Computed values

- InGa3N4 (space group P-4m2): HSE06@PBE theoretical direct gap E_g,dir 2.031 eV [experimental value: InGa3N4 (alloy, P63mc): band gap = 2.55 eV (film, 105 nm, 295 K, optical transmission)]
- Cd2SeTe (space group P3m1), at 8 GPa: revPBE theoretical direct gap E_g,dir 0.497 eV